DFT results

formula; space group; system; method; remark; top optical phonon [cm⁻¹]; measured
rutile SnO2; P42/mnm; +2.4% biaxial strain in the (001) plane; PET-OMat-S+D3(BJ) (machine-learned potential); without LO-TO splitting; 682; unstrained SnO2 (rutile, P42/mnm): highest zone-centre phonon 779.2 cm⁻¹ (powder, Raman)
tetragonal O2Zr; -; -; rigid-ion Morse (force field); "doubtful: the result may have an error that comes from the set-up or the analysis; without LO-TO splitting"; 913; highest zone-centre phonon 648 cm⁻¹ (tetragonal, powder, Raman spectroscopy)
NbO2Se2Y; #115; -; DFT-PBE; without LO-TO splitting; 312; -
perovskite CdCsF3; -; +3% biaxial strain in the (111) plane; DFT-PBE; without LO-TO splitting; 307; -
hcp Sc; #194; -; DFT-PBE; without LO-TO splitting; 228; highest zone-centre phonon 230.5 cm⁻¹ (inelastic neutron scattering)
Cu4NaSe3; #123; -; DFT-PBEsol; without LO-TO splitting; 204; -
AgAu3Se2; #166; -; DFT-PBEsol; without LO-TO splitting; 158; -
hexagonal close-packed Ag; -; -; EAM (force field); without LO-TO splitting; 172; -
AlB2; #191; -; DFT (LDA); without LO-TO splitting; 1007; highest zone-centre phonon 980 cm⁻¹ (hexagonal AlB2-type, Raman scattering)
Cd2SSeTe2Zn2; #156; -; PET-OMat-S (machine-learned potential); without LO-TO splitting; 285; -
rock-salt HfC; Fm-3m; +1% uniaxial strain along [001]; AM05; "doubtful: the differences between the cells may be largely numerical noise or rounding; without LO-TO splitting"; 468; -
K2CdSiSe4; I-4; +1% uniaxial strain along [110]; DFT-PBE; without LO-TO splitting; 394; -
BiCuTi; #194; -; SevenNet-l3i5 (machine-learned potential); "doubtful: it relaxed to a cell whose proportions differ from the given one's by over 8%; without LO-TO splitting"; 153; -
InBN2; P3m1; on the lattice of GaBN2; DFT-PBEsol; without LO-TO splitting; 1395; -
Ga2ScTi; #25; -; PET-OMAD-S (machine-learned potential); without LO-TO splitting; 279; -
O4SiTi; #216; -; DFT-PBE; without LO-TO splitting; 1055; -
In2O; #224; -; DFT-PBE; without LO-TO splitting; 257; -
CuFeInMo; #99; -; PET-OMat-S (machine-learned potential); without LO-TO splitting; 256; -
α-Ge; -; -; r2SCAN+D3(BJ); without LO-TO splitting; 303; highest zone-centre phonon 301 cm⁻¹ (diamond type, Raman scattering)
rocksalt NTi; #225; +1% uniaxial strain along [110]; DFT-PBEsol; without LO-TO splitting; 540; -
Cd2S3SeZn2; #156; -; Stillinger-Weber (force field); without LO-TO splitting; 445; -
CGeSn2; #115; -; DFT-PBEsol; without LO-TO splitting; 475; -
CoPt; #221; -; EAM (force field); without LO-TO splitting; 225; -
Mo2HfCN2; I4/mmm; -; SevenNet-l3i5 (machine-learned potential); without LO-TO splitting; 862; -